compound & space group & system & theory & remark & result & measured \\
\hline
rhombohedral TiTaCN & R3m & - & PBEsol & - & E_f -1.23 eV per atom & - \\
tetragonal Y5PdCu4 & P4/mmm & (110) facet, 9.7 Å thick film & HISS & doubtful: it includes the strain energy of another functional's geometry & surface energy σ 1.15 J m⁻² & - \\
orthorhombic Rb2MgHF3 & Immm & - & HSE06 & - & calculated band gap 5.93 eV & - \\
monoclinic Ti3Nb2C4 & C2/m & (001) facet, 19.6 Å thick film & r2SCAN & - & work function 3.42 eV & - \\
cubic TiRhCoZn & F-43m & (110) facet, 8.3 Å thick film & PBEsol & - & average DOS within approximately ±0.2 eV of the Fermi level 0.603 states/eV per atom & - \\
orthorhombic Pd5AuInSb & Amm2 & - & r2SCAN & - & E_f -0.39 eV per atom & - \\
monoclinic MgCu2SiSe3Te & Cm & (010) facet, 16.3 Å thick film & HISS & - & calculated lowest direct band-gap energy E_dir 2.793 eV & - \\
orthorhombic FeCo6Ga5 & Cmmm & (010) facet, 18.1 Å thick film & HSE06 & doubtful: the cells may be in different spin or electronic states, so their differences needn't come from the stated change & net magnetization 0.90 μ_B/atom & - \\
CdI2-type HfTe2 & - & point defect Al_Hf, 1 out of 9 & rVV10 & - & average DOS within approximately ±0.4 eV of the Fermi level 0.260 states/eV per atom & - \\
tetragonal CrN & I4/m & point defect W_Cr, 1 out of 12 & HSE06 & doubtful: the cells may differ in a second way, such as a distortion that only some of them made, so their differences needn't come from the stated change & ΔE_sub -0.41 eV & - \\
monoclinic Au2Pd3Sn2 & C2/m & point defect Cd_Au, 1 out of 8 & LDA & - & average DOS within approximately ±0.4 eV of the Fermi level 0.380 states/eV per atom & - \\
cubic CaYPt2 & Fm-3m & (110) facet, 12.1 Å thick film & HSEsol & doubtful & average DOS within approximately ±0.2 eV of the Fermi level 0.506 states/eV per atom & - \\
hexagonal BaPt4Al6 & P-6m2 & point defect Al_Pt⁰ (9-fold site), 33-atom supercell, referenced to the pure elements & PET-MAD-S 1.6 (machine-learned potential) & - & formation enthalpy 2.94 eV & - \\
rhombohedral Ti2Hf2MoC5 & R-3m & point defect V_C⁰ (next to 3 Hf and 3 Mo), 40-atom supercell, referenced to the pure elements & PBEsol & - & formation enthalpy 0.10 eV & - \\
Cd2MnNbO6 & C2 & - & r2SCAN & not the ground state & arithmetic mean of the Voigt and Reuss shear moduli 74.24 GPa; E_Hill 193.0 GPa; maximum site-projected spin moment 3.407 μ_B; VRH Poisson's ratio 0.300; isotropic aggregate VP 6.237 km/s; transverse sound velocity vt of the polycrystalline aggregate 3.336 km/s & - \\
orthorhombic NaLuSO & Fdd2 & - & PBEsol & doubtful: the cell's symmetry or starting geometry may have kept it from a lower structure & enthalpy of mixing ΔH_mix from the I41/amd end members NaLuO2 and NaLuS2 188.6 meV/atom & - \\
tetragonal NaGaGeS4 & I-4 & point defect Fe_Ge, 1 out of 4 & PBEsol & - & ΔE_sub 1.28 eV & - \\
Cr2TeO6 & P42/mnm & (001) surface, 9.1 Å film & r2SCAN & - & surface energy σ 1.61 J m⁻² & - \\
monoclinic Hf3Nb3TiC7 & Cm & point defect V_Hf⁰ (site 1 of 3), 42-atom supercell, referenced to the pure elements & r²SCAN+SOC & doubtful: it includes the strain energy of another functional's geometry & formation enthalpy 7.88 eV & - \\
monoclinic CuIn3 & P2_1/m & (010) facet, 3.9 Å thick film & HSEsol & - & work function 4.19 eV & - \\
CsCdBiBr6 & P312 & - & PET-OMAD-S (machine-learned potential) & - & lowest zone-center optical phonon frequency (negative if imaginary) 21.48 cm^-1 & - \\
monoclinic ordered Hg0.6Zn0.4Se & Cm & point defect V_Hg⁰ (site 2 of 3), 30-atom supercell, referenced to the pure elements & PBEsol & doubtful & formation enthalpy 1.93 eV & - \\
CaMg4Sn3 & P4/mmm & neutral Ca-on-Sn antisite (8-fold site), 32-atom cell, from the pure elements & PBEsol & - & formation enthalpy 3.30 eV & - \\
trigonal Ba3Sc2TaO9 & P-3m1 & point defect Ta_i⁰, 30-atom supercell, referenced to the pure elements & r2SCAN & doubtful & formation enthalpy 1.14 eV & - \\
K2LiGaAs2 & Cmce & (110) surface, 4.8 Å film & HISS & - & calculated lowest direct band-gap energy E_dir 1.823 eV & - \\
monoclinic MgSn3Zn4O8 & Pm & point defect N_O (site 8 of 8), 1 out of 16 & LDA & doubtful: it includes the strain energy of another functional's geometry & ΔE_sub 3.71 eV & - \\
IrPt8 & I4/mmm & (110) surface, 5.9 Å film & r²SCAN+SOC & - & average DOS within approximately ±0.2 eV of the Fermi level 1.407 states/eV per atom & - \\
tetragonal MgMoO4 & P4/nbm & - & r2SCAN & - & electron effective mass m* 1.38 mₑ & - \\
skippenite (Bi2Se2Te) & - & substitutional aluminum impurity at the bismuth site, 1 out of 14 & rVV10 & - & ΔE_sub -0.37 eV & - \\
wolframite-type MgWO4 & P2/c & - & PET-OMat-S+D3(BJ) (machine-learned potential) & - & average volume per atom 11.2 Å^3/atom & volume 10.98 Å³/atom (diffraction) \\
orthorhombic Mg4La2PtCu & Amm2 & (010) facet, 6.5 Å thick film & HSE06 & - & average DOS within approximately ±0.2 eV of the Fermi level 0.503 states/eV per atom & - \\
monoclinic MnAl5 & P2_1/m & - & PBEsol & - & average DOS within approximately ±0.4 eV of the Fermi level 0.563 states/eV per atom & - \\